At the HSE06 level, RaPtBr6 [R-3m, #166] (remark: without LO-TO splitting) shows a maximum zone-center phonon frequency (no LO-TO splitting) of 225 cm⁻¹.
At the r2SCAN level, VPd2Ni [P4/mmm] (remark: without LO-TO splitting) shows a maximum zone-center phonon frequency (no LO-TO splitting) of 264 cm⁻¹.
At the r2SCAN level, LaAuSe2 [Pnnm, #58] ((010) plane strained biaxially by -4.5%, remaining dimensions unchanged) (remark: without LO-TO splitting) shows a maximum zone-center phonon frequency (no LO-TO splitting) of 231 cm⁻¹.
At the PBEsol level, ScSF [Pnma, #62] (remark: without LO-TO splitting) shows a maximum zone-center phonon frequency (no LO-TO splitting) of 393 cm⁻¹.
At the PBEsol level, HfWSi [Ima2, #46] (remark: without LO-TO splitting) shows a maximum zone-center phonon frequency (no LO-TO splitting) of 423 cm⁻¹.
At the r2SCAN level, SrPdH6 [R-3m] (-1.5% uniaxial strain along [0001]) (remark: without LO-TO splitting) shows a maximum zone-center phonon frequency (no LO-TO splitting) of 2037 cm⁻¹.
At the r2SCAN+rVV10 level, germanium diselenide [P63mc, #186] (with the lattice vectors of SnSe2) (remark: without LO-TO splitting) shows a maximum zone-center phonon frequency (no LO-TO splitting) of 271 cm⁻¹.
According to PBEsol, CuAu-ordered copper gallium disulfide [P-4m2, #115] (remark: without LO-TO splitting) has a maximum zone-center phonon frequency (no LO-TO splitting) of 337 cm⁻¹. Experimentally, CuGaS2 (chalcopyrite, I-42d) has a highest zone-centre phonon of 372 cm⁻¹ (Raman spectroscopy).
According to PET-MAD-S 1.6 (machine-learned potential), In2CCl2 [P-3m1, #164] (remark: without LO-TO splitting) has a maximum zone-center phonon frequency (no LO-TO splitting) of 467 cm⁻¹.
At the r2SCAN level, CrMn2Ni [P4/mmm, #123] (+1.5% [100] uniaxial strain) (remark: doubtful; without LO-TO splitting) shows a maximum zone-center phonon frequency (no LO-TO splitting) of 255 cm⁻¹.
According to MACE-MPA-0 (machine-learned potential), BaSrAsI [R3m, #160] ((11-20) plane strained biaxially by +1.6%, remaining dimensions unchanged) (remark: without LO-TO splitting) has a maximum zone-center phonon frequency (no LO-TO splitting) of 134 cm⁻¹.
At the PET-MAD-S 1.6+D3(BJ) (machine-learned potential) level, Bi2S2Se [R-3m, #166] (remark: without LO-TO splitting) shows a maximum zone-center phonon frequency (no LO-TO splitting) of 262 cm⁻¹.
At the r2SCAN level, Hf3TaO [Pm-3m] (+1.5% uniaxial strain along [110]) (remark: without LO-TO splitting) shows a maximum zone-center phonon frequency (no LO-TO splitting) of 496 cm⁻¹.
At the HISS level, LaYGa2 [P4/mmm] (remark: without LO-TO splitting) shows a maximum zone-center phonon frequency (no LO-TO splitting) of 159 cm⁻¹.
At the MACE-MPA-0 (machine-learned potential) level, Sc2PBi [P63/mmc] (at 1 GPa) (remark: without LO-TO splitting) shows a maximum zone-center phonon frequency (no LO-TO splitting) of 327 cm⁻¹.
At the r2SCAN level, CoNbO3 [R-3] (remark: without LO-TO splitting) shows a maximum zone-center phonon frequency (no LO-TO splitting) of 612 cm⁻¹.
According to PET-OMat-S (machine-learned potential), AuGeAs2 [C2/m, #12] (remark: without LO-TO splitting) has a maximum zone-center phonon frequency (no LO-TO splitting) of 227 cm⁻¹.
According to r2SCAN, Mg2HgZn2O5 [R3m, #160] (remark: without LO-TO splitting) has a maximum zone-center phonon frequency (no LO-TO splitting) of 620 cm⁻¹.
According to r2SCAN, La3Au3SbP2H3 [R3, #146] (with the lattice vectors of La3Au3SbAs2H3) (remark: without LO-TO splitting) has a maximum zone-center phonon frequency (no LO-TO splitting) of 1230 cm⁻¹.
At the LDA level, β-lead(IV) oxide (+1.5% [100] uniaxial strain) (remark: doubtful: the cells may differ in a second way, such as a distortion that only some of them made, so their differences needn't come from the stated change; without LO-TO splitting) shows a maximum zone-center phonon frequency (no LO-TO splitting) of 659 cm⁻¹. When unstrained PbO2 (P42/mnm) is measured, the highest zone-centre phonon is 653 cm⁻¹ (Raman).
At the PBEsol level, ordered Hf0.5Ti0.5Nb4 [Cmmm, #65] (remark: without LO-TO splitting) shows a maximum zone-center phonon frequency (no LO-TO splitting) of 220 cm⁻¹.
At the r2SCAN level, Sn3Pb3Si2 [P3m1, #156] (remark: without LO-TO splitting) shows a maximum zone-center phonon frequency (no LO-TO splitting) of 408 cm⁻¹.
According to r2SCAN, Hf2NbAs [P4/mmm] (remark: without LO-TO splitting) has a maximum zone-center phonon frequency (no LO-TO splitting) of 212 cm⁻¹.
According to rVV10, Hf3InN [Pm-3m] (remark: without LO-TO splitting) has a maximum zone-center phonon frequency (no LO-TO splitting) of 446 cm⁻¹.